DFT results

compound & method & V/N [Å^3/atom] & measured \\
\hline
lambda-tantalum pentoxide & r2SCAN meta-GGA & 12.3 & Ta2O5 (Pmmm): volume 12.73 Å³/atom (diffraction) \\